Calculated properties

## Cu₃AsTe₄ (P4̄3m, cubic), at 0.5 GPa
DFT-HSE06 results
volume: 26.5 Å³ per atom

## TaIrAl (I4mm, tetragonal)
HSE03 results
volume: 15.2 Å³ per atom

## Rb₂NaInICl₃ (Pm, monoclinic)
DFT-HSE06 results
volume: 36.7 Å³ per atom

## TiVIr₂O₈ (Immm, orthorhombic)
DFT-r2SCAN results
volume: 10.4 Å³ per atom

## Sr₂CaSbBr₂Cl (P4/mmm, tetragonal)
DFT-PBEsol results
volume: 34.1 Å³ per atom

## Zn₂Cd₃HgO₆ (P1, triclinic)
DFT-HSE06 results
volume: 14.9 Å³ per atom

## MgZrIrGa (F4̄3m, cubic)
DFT-r2SCAN results
volume: 16.4 Å³ per atom

## BaCaMg2In2 (P-3m1)
LAK results
volume: 32.5 Å³ per atom

## Ca₂BiBr (R3̄m, rhombohedral), +1% uniaxial strain along [0001]
DFT-PBEsol results
volume: 31.8 Å³ per atom

## In₂Al₂As₃P (R3m, rhombohedral)
PET-MAD-S 1.6 (machine-learned potential) results
volume: 24.9 Å³ per atom

## CTiV (P3m1), 1 + 1 superlattice
TM results
volume: 11.7 Å³ per atom

## tungsten mononitride (Cm, monoclinic)
AM05 results
volume: 10.7 Å³ per atom
measured: WN (P-6m2): volume 10.23 Å³/atom (diffraction)